First-principles data

LaPd3 (Pm-3m), keeping the ScPd3 lattice by MACE-MPA-0 (machine-learned potential) → frequency of the lowest Γ-point optical mode (negative values denote imaginary frequencies) 117.0 1/cm
ordered As2S0.5Se2.5, sheet by HSE06@PBE → theoretical direct gap E_g,dir 1.536 eV
spinel MgGa2O4 (Fd-3m) by DFT-LDA (remark: doubtful) → hole effective mass m_h* harmonically averaged over directions 1.435 m_0
Rb5CuSe3 (P-62m), +1% (11-20) biaxial strain by PET-OMat-S (machine-learned potential) → cell volume per atom 41.5 A^3/atom
Sr3ZrTi2O9 (P-3m1), +1.5% biaxial strain in the (11-20) plane by DFT (PBEsol) (remark: doubtful) → hole effective mass m_h* harmonically averaged over directions 1.208 m_0
RbAlPBr (Cc), +1.5% (100) biaxial strain by PBE+D3(BJ) → cell volume per atom 31.4 A^3/atom
YBO3 (Pm-3m) by MACE-MPA-0 (machine-learned potential) → Voigt–Reuss–Hill shear modulus 146.8 GPa, E_Hill 364.6 GPa, C11 322.9 GPa, C12 191.5 GPa, C44 249.3 GPa, ν_VRH 0.242
CuSnAl2S5 (P3m1), at p = 4 GPa by rev-vdW-DF2 → unit cell dimension a 3.527 angstrom, c-axis length 14.48 angstrom, mass density 4.222 g/cc, average nearest-neighbor distance 2.424 angstrom, minimum first-shell distance around Al 2.316 angstrom, distance from Al to its farthest first-shell neighbor 2.579 angstrom
NbWCSi (P4/mmm) by DFT (PBE) → E_form 0.37 eV per atom
ScTaGe4 (F222), +1.6% uniaxial strain along [100], other dimensions held by PET-OMat-S (machine-learned potential) → elastic strain energy 2.861 meV per atom, uniaxial stress (+ tensile, − compressive) 3.227 GPa
PdNi3GeSi (Pmma), at p = 6 GPa by r2SCAN meta-GGA → theoretical band gap 0.00 eV
CoAg (R-3m) by DFT (PBE) → electronic DOS in a window of about ±0.2 eV centered on the Fermi energy 1.004 states/eV per atom, average band velocity magnitude at E_F 3.512 10⁵ m/s, electron spin polarization in an energy window around E_F -70.85 %, max. atomic spin moment m_s 1.835 μB
Mg2SnS4 (Pnma), +2.4% strain along [010], no Poisson relaxation by HSE06@PBE → theoretical direct gap E_g,dir 3.053 eV; vs experiment: unstrained Mg2SnS4 (orthorhombic, Pnma): band gap 2.05 eV (approximate)
LaBiSc2O6 (P-3m1), keeping the LaYSc2O6 lattice by DFT (PBEsol) → electron effective mass 0.52 m_0
TiMoN2 (P-3m1) by WC → electronic DOS in a window of about ±0.2 eV centered on the Fermi energy 0.266 states/eV per atom
Co3NiSi4 (R3) by WC → electronic DOS in a window of about ±0.2 eV centered on the Fermi energy 0.395 states/eV per atom
WSi3C4 (P3m1) by PET-OMAD-S (machine-learned potential) → E_form -0.01 eV per atom
Bi2Te3 (R-3m) by PBE+D3(BJ) → cell volume per atom 33.6 A^3/atom; vs experiment: volume 33.95 Å³/atom (diffraction)
W2MoO9 (Cmmm) by DFT (PBEsol) → E_form -2.10 eV per atom
MgZn2O3 (Cm), -0.8% (001) biaxial strain by rigid-ion Morse (force field) → elastic strain energy 0.811 meV per atom, avg. in-plane stress (+ = tension) -1.408 GPa
BaSrTi2O6 (I4mm), +1.5% shear deformation between [001] and [100] by DFT-LDA → hole effective mass m_h* harmonically averaged over directions 1.123 m_0
Co2Cr3MnO8 (R-3m) by PBE+U → E_form -2.04 eV per atom
CdZnSnO4 (Pmc2_1), at p = 8 GPa by HSE06 hybrid DFT → theoretical band gap 2.34 eV
GaSBr, sheet, keeping the CrSBr lattice by HSE06 hybrid DFT → theoretical band gap 2.02 eV